Within AM05, In4Sb3P (P-43m) is found to have a polycrystalline shear modulus in the Voigt-Reuss-Hill approximation of 22.61 GPa, an aggregate Young's modulus Y (VRH) of 58.07 GPa, an elastic constant C11 of 65.81 GPa, an elastic constant C12 of 34.33 GPa and an elastic constant C44 of 28.82 GPa.
Zn₂Be₂SeSTe₂ (P3m1, no. 156) was studied in PET-OMat-S (machine-learned potential), where its polycrystalline shear modulus in the Voigt-Reuss-Hill approximation equals 27.56 GPa, its aggregate Young's modulus Y (VRH) equals 70.78 GPa, its elastic constant C11 equals 86.42 GPa, its elastic constant C12 equals 40.49 GPa, its elastic constant C13 equals 28.29 GPa and its elastic constant C33 equals 128.6 GPa.
ZnCu₂SiO₄ (P3̄m1, no. 164) was studied in SevenNet-l3i5 (machine-learned potential), where its polycrystalline shear modulus in the Voigt-Reuss-Hill approximation equals 34.92 GPa, its aggregate Young's modulus Y (VRH) equals 97.28 GPa, its elastic constant C11 equals 189.5 GPa, its elastic constant C12 equals 105.5 GPa, its elastic constant C13 equals 117.6 GPa and its elastic constant C33 equals 368.4 GPa.
Within DFT (LDA), zinc-blende SiGe (F-43m) is found to have a polycrystalline shear modulus in the Voigt-Reuss-Hill approximation of 62.21 GPa, an aggregate Young's modulus Y (VRH) of 150.3 GPa and an energy relative to the Imm2 phase of 9.48 meV per atom.
NiCo₅Si₃ (Amm2, no. 38) was studied in MACE-MPA-0 (machine-learned potential), where its polycrystalline shear modulus in the Voigt-Reuss-Hill approximation equals 70.89 GPa, its aggregate Young's modulus Y (VRH) equals 190.8 GPa, its Hill-averaged Poisson ratio equals 0.346, its v_L (polycrystal) equals 6.445 km s⁻¹, its polycrystalline transverse sound velocity equals 3.129 km s⁻¹ and its Debye temperature from elastic constants equals 468.6 K.
Ge₁₁Sn (Cm, no. 8) was studied in PET-OMAD-S (machine-learned potential), where its polycrystalline shear modulus in the Voigt-Reuss-Hill approximation equals 35.38 GPa, its aggregate Young's modulus Y (VRH) equals 88.62 GPa, its Hill-averaged Poisson ratio equals 0.252, its empirical Vickers hardness estimate equals 5.342 GPa, its v_L (polycrystal) equals 4.471 km s⁻¹ and its polycrystalline transverse sound velocity equals 2.573 km s⁻¹.
Within SevenNet-l3i5 (machine-learned potential), CdFe₅O₈ (F4̄3m, no. 216) is found to have a polycrystalline shear modulus in the Voigt-Reuss-Hill approximation of 40.70 GPa, an aggregate Young's modulus Y (VRH) of 111.8 GPa, an elastic constant C11 of 175.0 GPa, an elastic constant C12 of 133.1 GPa, an elastic constant C44 of 63.34 GPa and a Hill-averaged Poisson ratio of 0.373.
Within PET-OMat-S (machine-learned potential), Cu (Fm-3m) is found to have a polycrystalline shear modulus in the Voigt-Reuss-Hill approximation of 48.92 GPa, an aggregate Young's modulus Y (VRH) of 131.9 GPa, an elastic constant C11 of 177.9 GPa, an elastic constant C12 of 128.9 GPa, an elastic constant C44 of 77.51 GPa and a Hill-averaged Poisson ratio of 0.349. As measured, it has a shear modulus of 44 GPa (fcc), a Young's modulus of 124 GPa (fcc), a C11 of 166.1 GPa (fcc, single crystal, 298 K), a C12 of 121 GPa (single crystal, 300 K), a C44 of 75.3 GPa (fcc, single crystal, 298 K) and a Poisson's ratio of 0.33 (polycrystal, cast).
SnHg₃Pt₂ (R3m, no. 160) was studied in PET-MAD-S 1.6 (machine-learned potential), where its polycrystalline shear modulus in the Voigt-Reuss-Hill approximation equals 10.11 GPa, its aggregate Young's modulus Y (VRH) equals 29.24 GPa, its elastic constant C11 equals 107.4 GPa, its elastic constant C12 equals 89.43 GPa, its elastic constant C13 equals 82.51 GPa and its elastic constant C33 equals 100.7 GPa.
RuBiO₃ (R3c, no. 161) was studied in CHGNet 0.3.0 (machine-learned potential) (remark: doubtful: it relaxed to a cell whose proportions differ from the given one's by over 8%), where its polycrystalline shear modulus in the Voigt-Reuss-Hill approximation equals 23.65 GPa, its aggregate Young's modulus Y (VRH) equals 66.81 GPa, its elastic constant C11 equals 187.5 GPa, its elastic constant C12 equals 149.9 GPa, its elastic constant C13 equals 101.9 GPa and its elastic constant C33 equals 125.9 GPa.
Zn₄S₃Se (P3m1, no. 156) was studied in DFT-PBEsol, where its polycrystalline shear modulus in the Voigt-Reuss-Hill approximation equals 32.76 GPa, its aggregate Young's modulus Y (VRH) equals 85.76 GPa, its elastic constant C11 equals 121.2 GPa, its elastic constant C12 equals 56.99 GPa and its elastic constant C13 equals 43.98 GPa.
SnGeO₄ (Cmmm, no. 65) was studied in DFT-PBE, where its polycrystalline shear modulus in the Voigt-Reuss-Hill approximation equals 98.71 GPa and its aggregate Young's modulus Y (VRH) equals 252.0 GPa.
Within DFT (LDA), Ge is found to have a polycrystalline shear modulus in the Voigt-Reuss-Hill approximation of 55.22 GPa, an aggregate Young's modulus Y (VRH) of 132.2 GPa, an elastic constant C11 of 127.9 GPa, an elastic constant C12 of 45.16 GPa and an elastic constant C44 of 67.01 GPa. When it is measured, the shear modulus is 54.5 GPa (isotropic aggregate from single-crystal elastic data), the Young's modulus is 132 GPa, the C11 is 126 GPa (diamond, 300 K), the C12 is 48.3 GPa (diamond, 300 K) and the C44 is 67.1 GPa (at room temperature, by ultrasonic waves, on a single crystal).
Within PET-MAD-S 1.6 (machine-learned potential), Ta2VN3 (P-6m2) is found to have a polycrystalline shear modulus in the Voigt-Reuss-Hill approximation of 235.2 GPa, an aggregate Young's modulus Y (VRH) of 558.8 GPa, an elastic constant C11 of 593.7 GPa, an elastic constant C12 of 154.0 GPa, an elastic constant C13 of 107.2 GPa and an elastic constant C33 of 769.6 GPa.
Within DFT (LDA), ScSbSe₂Te (R3m, no. 160) is found to have a polycrystalline shear modulus in the Voigt-Reuss-Hill approximation of 27.82 GPa, an aggregate Young's modulus Y (VRH) of 68.90 GPa, an elastic constant C11 of 92.85 GPa, an elastic constant C12 of 27.42 GPa and an elastic constant C13 of 24.41 GPa.
Ga5AlP2As4 (R3) was studied in GFN1-xTB (tight binding), where its polycrystalline shear modulus in the Voigt-Reuss-Hill approximation equals 32.47 GPa, its aggregate Young's modulus Y (VRH) equals 82.30 GPa, its elastic constant C11 equals 107.0 GPa, its elastic constant C12 equals 40.52 GPa, its elastic constant C13 equals 27.08 GPa and its elastic constant C33 equals 127.5 GPa.
CoRu₇ (Amm2, no. 38) was studied in GFN1-xTB (tight binding), where its polycrystalline shear modulus in the Voigt-Reuss-Hill approximation equals 121.6 GPa and its aggregate Young's modulus Y (VRH) equals 307.6 GPa.
Within DFT-PBE, cubic PbCsBr₃ is found to have a polycrystalline shear modulus in the Voigt-Reuss-Hill approximation of 8.01 GPa, an aggregate Young's modulus Y (VRH) of 21.01 GPa, an elastic constant C11 of 42.89 GPa, an elastic constant C12 of 6.56 GPa and an elastic constant C44 of 4.29 GPa. In experiments on it, the C44 is 2.45 GPa (at 420 K, by inelastic neutron scattering, on a single crystal). In experiments on PbCsBr3 (Pnma), the Young's modulus is 15.8 GPa.
Within rigid-ion Morse (force field), Zr₂SrBaO₆ (Pmm2, no. 25) (remark: doubtful) is found to have a polycrystalline shear modulus in the Voigt-Reuss-Hill approximation of 101.7 GPa, an aggregate Young's modulus Y (VRH) of 257.0 GPa, an elastic constant C11 of 387.0 GPa, an elastic constant C12 of 78.60 GPa, an elastic constant C13 of 77.21 GPa and an elastic constant C33 of 387.9 GPa.
Within PET-OMat-S (machine-learned potential), HgRu₃C (Pm3̄m, no. 221) is found to have a polycrystalline shear modulus in the Voigt-Reuss-Hill approximation of 111.4 GPa, an aggregate Young's modulus Y (VRH) of 287.1 GPa, an elastic constant C11 of 420.9 GPa, an elastic constant C12 of 130.1 GPa and an elastic constant C44 of 93.09 GPa.
Within PET-OMAD-S+D3(BJ) (machine-learned potential), Li₃As (P6/mmm, no. 191) is found to have a polycrystalline shear modulus in the Voigt-Reuss-Hill approximation of 13.30 GPa, an aggregate Young's modulus Y (VRH) of 34.49 GPa, an elastic constant C11 of 78.36 GPa, an elastic constant C12 of 12.33 GPa, an elastic constant C13 of -3.56 GPa and an elastic constant C33 of 87.20 GPa.
Within PET-MAD-S 1.6 (machine-learned potential), LaCd₄Ca (F4̄3m, no. 216) is found to have a polycrystalline shear modulus in the Voigt-Reuss-Hill approximation of 36.82 GPa, an aggregate Young's modulus Y (VRH) of 90.35 GPa, an elastic constant C11 of 103.0 GPa, an elastic constant C12 of 31.16 GPa and an elastic constant C44 of 37.44 GPa.
AlGaAsSb (P3m1, no. 156) was studied in DFT-PBEsol (remark: doubtful), where its polycrystalline shear modulus in the Voigt-Reuss-Hill approximation equals 29.50 GPa, its aggregate Young's modulus Y (VRH) equals 75.93 GPa, its elastic constant C11 equals 97.76 GPa, its elastic constant C12 equals 45.68 GPa, its elastic constant C13 equals 29.80 GPa and its elastic constant C33 equals 129.4 GPa.
Within PET-MAD-S 1.6 (machine-learned potential), CuPt-ordered AlGaAs₂ is found to have a polycrystalline shear modulus in the Voigt-Reuss-Hill approximation of 40.19 GPa and an aggregate Young's modulus Y (VRH) of 100.4 GPa.
Within DFT-r2SCAN, α-SnCsI₃ is found to have a polycrystalline shear modulus in the Voigt-Reuss-Hill approximation of 8.77 GPa, an aggregate Young's modulus Y (VRH) of 22.55 GPa, an elastic constant C11 of 41.88 GPa, an elastic constant C12 of 5.29 GPa and an elastic constant C44 of 5.10 GPa.
hexagonal CdTe was studied in Stillinger-Weber (force field), where its polycrystalline shear modulus in the Voigt-Reuss-Hill approximation equals 19.94 GPa, its aggregate Young's modulus Y (VRH) equals 51.74 GPa, its elastic constant C11 equals 70.55 GPa, its elastic constant C12 equals 30.32 GPa, its elastic constant C13 equals 26.96 GPa and its elastic constant C33 equals 73.82 GPa. Experimentally, CdTe (F-43m) has a shear modulus of 14 GPa (polycrystal, 298 K). Experimentally, CdTe (zincblende, F-43m) has a Young's modulus of 37 GPa.
Within SevenNet-l3i5 (machine-learned potential), Al₂Cr₂NbHfC₂ (P3m1, no. 156) is found to have a polycrystalline shear modulus in the Voigt-Reuss-Hill approximation of 69.57 GPa, an aggregate Young's modulus Y (VRH) of 183.2 GPa, an elastic constant C11 of 266.0 GPa, an elastic constant C12 of 145.4 GPa, an elastic constant C13 of 107.6 GPa and an elastic constant C33 of 251.8 GPa.
AlInZr₄N₂ (P6̄m2, no. 187) was studied in PET-OMAD-S (machine-learned potential), where its polycrystalline shear modulus in the Voigt-Reuss-Hill approximation equals 80.35 GPa, its aggregate Young's modulus Y (VRH) equals 200.1 GPa, its elastic constant C11 equals 233.6 GPa, its elastic constant C12 equals 78.00 GPa, its elastic constant C13 equals 81.23 GPa and its elastic constant C33 equals 230.6 GPa.
Al₂PAs (F4̄3m, no. 216) was studied in MACE-MPA-0 (machine-learned potential), where its polycrystalline shear modulus in the Voigt-Reuss-Hill approximation equals 38.55 GPa, its aggregate Young's modulus Y (VRH) equals 101.3 GPa, its elastic constant C11 equals 122.0 GPa, its elastic constant C12 equals 75.10 GPa and its elastic constant C44 equals 53.80 GPa.
Zn₂Mg₃O₅ (R3̄m, no. 166) was studied in SevenNet-l3i5 (machine-learned potential), where its polycrystalline shear modulus in the Voigt-Reuss-Hill approximation equals 77.99 GPa, its aggregate Young's modulus Y (VRH) equals 200.1 GPa, its elastic constant C11 equals 273.1 GPa, its elastic constant C12 equals 97.85 GPa, its elastic constant C13 equals 88.68 GPa and its elastic constant C33 equals 285.8 GPa.
Within PET-MAD-S 1.6 (machine-learned potential), trigonal Se is found to have a polycrystalline shear modulus in the Voigt-Reuss-Hill approximation of 4.65 GPa, an aggregate Young's modulus Y (VRH) of 11.62 GPa, an elastic constant C11 of 6.42 GPa, an elastic constant C12 of 2.09 GPa, an elastic constant C13 of 6.34 GPa and an elastic constant C33 of 59.44 GPa. Measurements on Se (P3121) find a shear modulus of 9.2 GPa (hexagonal, 300 K, Voigt-Reuss-Hill average of measured single-crystal constants), a Young's modulus of 23.4 GPa (hexagonal, isotropic average of single-crystal elastic constants, ultrasonics), a C11 of 18.7 GPa (hexagonal, single crystal, 300 K), a C12 of 7.1 GPa (hexagonal, single crystal, 300 K), a C13 of 26.2 GPa (hexagonal, single crystal, 300 K) and a C33 of 76.1 GPa (trigonal, single crystal, 298 K).
Within MACE-MPA-0 (machine-learned potential), AlY₂InN₄ (P4̄m2, no. 115) is found to have a polycrystalline shear modulus in the Voigt-Reuss-Hill approximation of 53.17 GPa, an aggregate Young's modulus Y (VRH) of 139.9 GPa, an elastic constant C11 of 226.8 GPa, an elastic constant C12 of 125.4 GPa, an elastic constant C13 of 83.79 GPa and an elastic constant C33 of 146.9 GPa.